According to r2SCAN+D3(BJ)-ATM, Al₄Sr₆As₅P₃ (P1, no. 1) has a calculated band gap of 1.6 eV.
At the HSE level, ScB3N4 (Pm) shows a calculated band gap of 2.0 eV.
At the rVV10 level, InGa2AsSb2 (Cm) shows a calculated band gap of 0.0 eV.
According to r²SCAN, NiO₂F₂ (P-1, no. 2) (+2.4% uniaxial deformation along [010]) has a calculated band gap of 0.9 eV.
According to GLLB-SC, GaIn₂N₃ (P-3m1, no. 164) has a calculated band gap of 1.0 eV.
At the HISS level, AsSb₃Se₄Te₂ (Pm, no. 6) shows a calculated band gap of 0.6 eV.
According to SCAN, Zr₂ScMgC (P4/mmm, no. 123) has a calculated band gap of 0.0 eV.
According to HSE, ZnGeO₃ (Amm2, no. 38) (+1.6% uniaxial deformation along [010]) has a calculated band gap of 3.4 eV.
At the r2SCAN+rVV10 level, Pt₂Ir₃La (P6/mmm, no. 191) shows a calculated band gap of 0.0 eV.
At the DSH level, Ag₂Cs₄PAs (Amm2, no. 38) shows a calculated band gap of 2.1 eV.
According to HSEsol+SOC, InHfSe (P4/nmm, no. 129) has a calculated band gap of 0.0 eV.
According to r²SCAN, Cd₂Pb₃S₃Te₂ (R3m, no. 160) has a calculated band gap of 0.8 eV.
At the SG4 level, SrBaB₂Se₅ (P1, no. 1) shows a calculated band gap of 2.0 eV.
According to GGA-PBEsol, TaMoAs2 (Imm2) (+2% biaxial strain in the (100) plane, other dimensions held) has a calculated band gap of 0.0 eV.
At the GGA-PBEsol level, LaSn2Sb (P4/mmm) shows a calculated band gap of 0.0 eV.
According to OFR2, Cu2CaGeSe4 (I-42m) has a calculated band gap of 0.7 eV.
According to HSE, Cs₄H₄TeSSe₂ (Cm, no. 8) has a calculated band gap of 3.6 eV.
According to GGA-PBEsol, Al₄As₃Bi (P-43m, no. 215) has a calculated band gap of 0.3 eV.
According to GAM, B20 RuSi (biaxial ε∥ = -1%, (111) plane) has a calculated band gap of 0.2 eV. Experimentally, unstrained RuSi (P213) has a band gap of 0.26 eV (electrical transport).
At the vdW-DF-cx level, Hf₂MoS₆ (R-3, no. 148) shows a calculated band gap of 0.0 eV.
At the HSE level, ordered Mo₀.₅W₀.₅Se₃ (C2/m, no. 12) shows a calculated band gap of 0.0 eV.
At the WC level, CaP (P-6m2, no. 187) shows a calculated band gap of 0.2 eV.
According to LAK, WOF₃ (Cmcm, no. 63) has a calculated band gap of 0.0 eV.
At the HSE level, SnSiS₂Se₂ (C2, no. 5) (constrained to the GeSiS₂Se₂ lattice) shows a calculated band gap of 2.8 eV.